Computed values

According to WC, Pb2MoWO8 (I-4) has a theoretical electronic band gap of 2.7 eV.
At the HSE06@PBE level, the (110) surface plane of B1 ClLi (film thickness 9.0 Å) shows a theoretical electronic band gap of 6.3 eV. As measured, bulk ClLi (rock-salt, Fm-3m) has a band gap of 9.5 eV (approximate).
According to PBE+D3(BJ), the (110) surface plane of GaP (film thickness 9.6 Å) has a theoretical electronic band gap of 1.0 eV. Measurements on bulk GaP (sphalerite, F-43m) find a band gap of 2.24 eV (298 K).
At the LDA level, a sheet of rhombohedral BiI3 (R-3) (1 layer) shows a theoretical electronic band gap of 2.5 eV. In experiments on BiI3 (6-layer polytype, R-3), the band gap is 2.8 eV (film, 1 layer, scanning tunnelling spectroscopy).
According to LDA, ordered Cd0.5Zn0.5O (Pmc21) has a theoretical electronic band gap of 0.0 eV.
According to PBE, the (100) surface plane of Ge2Pt3SiTi3 (I-4m2) (film thickness 8.4 Å) (remark: doubtful: the gap is so narrow that the bands may be crossed or inverted) has a theoretical electronic band gap of 0.1 eV.
At the rev-vdW-DF2 level, the (100) surface of Pd2GeSi (Pmn21) (5.2 Å film) shows a theoretical electronic band gap of 0.0 eV.
According to HSE06@PBE, InAlB4N6 (Cm) has a theoretical electronic band gap of 4.4 eV.
According to BLYP, the (001) surface plane of CrTe (Fm-3m) (film thickness 8.6 Å) has a theoretical electronic band gap of 0.0 eV. In experiments on bulk CrTe (B8_1 (NiAs type), P63/mmc), the band gap is 0 eV (metallic, no gap).
According to LDA, ordered Hf0.5Zr0.5N (P4/mmm) has a theoretical electronic band gap of 0.0 eV.
According to PBE, wulfenite (PbMoO4) (I41/a) has a theoretical electronic band gap of 2.7 eV.
At the r2SCAN+rVV10 level, Bi2MnSe2Te2 (R3m) shows a theoretical electronic band gap of 0.8 eV.